Within DFT (PBEsol), O3-type sodium chromite (remark: not the ground state) is found to have a softest optical mode frequency at q = 0 (negative if unstable) of 186.6 cm^-1.
Within DFT (PBE), W3Mo5N8 (P3m1) (+1% biaxial strain in the (0001) plane) is found to have an energy relative to the unstrained structure of 3.152 meV atom⁻¹ and an avg. in-plane stress (+ = tension) of 5.744 GPa.
Within WC, the sodium lithium tantalum oxide NaLiTa2O6 (R3, rhombohedral) is found to have a CBM effective mass of 2.36 m0.
BiIn5Sb4 (R3m, rhombohedral) (+0.8% biaxial strain in the (0001) plane) was studied in PET-OMat-S+D3(BJ) (machine-learned potential), where its energy relative to the unstrained structure equals 1.218 meV atom⁻¹ and its avg. in-plane stress (+ = tension) equals 0.669 GPa.
Within SevenNet-l3i5+D3(BJ) (machine-learned potential), tetragonal lead titanium oxide (P4mm, tetragonal) (remark: without LO-TO splitting) is found to have a highest-frequency Γ mode without LO–TO splitting of 654 cm^-1. As measured, it has a highest zone-centre phonon of 626.8 cm⁻¹ (tetragonal perovskite, ceramic, 300 K, unpolarised Raman).
Within PET-MAD-S 1.6 (machine-learned potential), Bi4SSb2Te8 (C2/m, monoclinic) (remark: doubtful: it includes the strain energy of another functional's geometry) is found to have a ΔEf of -0.3 eV/atom.
Within optB88-vdW, HfSnS4 (Cmmm) (+1.5% uniaxial strain along [100]) is found to have a theoretical bandgap energy of 0.0 eV.
ordered Ge0.25Si0.75O2 (C2/m, monoclinic) (+1% biaxial strain in the (100) plane) was studied in DFT (PBE), where its average high-frequency dielectric constant equals 3.701 and its orientationally averaged refractive index in the long-wavelength limit equals 1.924.